Ge4 Se3 Te1 [#156] by hybrid DFT (HSE06) -> calculated lowest direct bandgap 0.39 eV, calculated E$_g$ (with SOC) 0.25 eV
O4 Pa1 Y1 [#141] by hybrid DFT (HSE06) -> calculated lowest direct bandgap 4.70 eV, calculated E$_g$ (with SOC) 4.47 eV
Mo3 O8 Zn2 [#186] by hybrid DFT (HSE06) -> calculated lowest direct bandgap 2.92 eV, calculated E$_g$ (with SOC) 2.91 eV; vs measured: smallest direct gap = 1.9 eV (single crystal, photoelectrochemical photocurrent spectrum), band gap = 1.9 eV
HfV10O27 [P1] by hybrid DFT (HSE06) -> calculated lowest direct bandgap 2.11 eV, ρ$_{calc}$ 2.42 g cm⁻³, decomposition energy (negative if stable) 41 meV per atom
PbBi6O4(PO4)4 [P-1] by hybrid DFT (HSE06) -> calculated lowest direct bandgap 4.85 eV, ρ$_{calc}$ 7.29 g cm⁻³, decomposition energy (negative if stable) -14 meV per atom
K1 O12 Rb1 Sn2 Ti2 Y2 [#4] by hybrid DFT (HSE06) -> calculated lowest direct bandgap 4.03 eV
GeAs [C2/m] by hybrid DFT (HSE06) -> calculated lowest direct bandgap 1.70 eV, calculated E$_g$ (with SOC) 1.45 eV; vs measured: band gap = 0.8 eV (monoclinic layered, single crystal, 77 K, scanning tunnelling spectroscopy)
Bi1 Li2 O6 Sb1 [#17] by hybrid DFT (HSE06) -> calculated lowest direct bandgap 2.73 eV